AlB3N4 (space group P-4m2, tetragonal), +3% equibiaxial strain in (110), other strain components zero
functional: PBE0@PBE
theoretical smallest direct gap: 5.511 eV

CdPd5As (space group P4/mmm, tetragonal), under uniaxial strain of -0.75% in the [001] direction
functional: MACE-MPA-0 (machine-learned potential)
ΔE vs. the undeformed cell: 0.339 meV/atom
longitudinal stress in uniaxial tension (+) or compression (−): -0.861 GPa

IrMo2 (space group Fm-3m, cubic), with the lattice vectors of Mo2Co
functional: GGA-PBE
DOS within ~0.2 eV of E_F: 0.741 states/eV per atom
⟨v_F⟩: 4.892 10⁵ m/s

Ba3Mg2Hf3Sb10 (space group Amm2)
functional: revPBE
DOS within ~0.4 eV of E_F: 0.546 states/eV per atom

GeBi4Te7 (space group P-3m1, trigonal)
functional: MS2
remark: doubtful: it includes the strain energy of another functional's geometry
ΔE_f: -0.18 eV/atom
lab value: formation enthalpy -191 kJ/mol

ZnCdO2 (space group P-4m2, tetragonal), -1% biaxial strain parallel to (100)
functional: r²SCAN
V/N: 13.7 A^3/atom

KLuIrO4 (space group I4mm)
functional: r²SCAN
DOS within ~0.2 eV of E_F: 0.598 states/eV per atom

Al2GaYN4 (space group Pm, monoclinic)
functional: GGA-PBE
remark: doubtful: it includes the strain energy of another functional's geometry
ΔE_f: -1.18 eV/atom

ZrHfCN (space group P-6m2, hexagonal), -3% equibiaxial strain in (0001), other strain components zero
functional: MACE-MPA-0 (machine-learned potential)
ΔE vs. the undeformed cell: 45.17 meV/atom
mean in-plane normal stress in the tension-positive convention: -20.38 GPa

TiSi3C4 (space group P3m1, trigonal)
functional: GFN1-xTB (tight binding)
bulk modulus B_0: 189 GPa

wurtzite CdS (space group P63mc), +2% biaxial strain in the (0001) plane, other dimensions held
functional: GGA-PBEsol
remark: doubtful
average ε_∞: 6.362
orientationally averaged refractive index in the long-wavelength limit: 2.522
lab value: unstrained CdS (P63mc): electronic permittivity 5.32; unstrained CdS (greenockite, P63mc): refractive index 2.5

Mg2PCl (space group R3m, rhombohedral)
functional: PBEsol+D3(BJ)
V/N: 23.6 A^3/atom

Al4MoTi (space group Amm2, orthorhombic)
functional: EAM (force field)
remark: doubtful: it relaxed to a cell whose proportions differ from the given one's by over 8%; without LO-TO splitting
maximum zone-center phonon frequency (no LO-TO splitting): 277 cm⁻¹

Hf2ZrS6, sheet, +0.75% biaxial strain in its plane
functional: GGA-PBEsol
EA: 5.24 eV

W2MoSi6 (space group C222)
functional: GGA-PBE
maximum first-shell bond length around silicon: 2.695 angstrom

cubic TiSrO3
functional: revPBE
theoretical band-gap energy: 1.85 eV
lab value: band gap 3.2 eV (powder, photoelectrochemical photocurrent spectrum)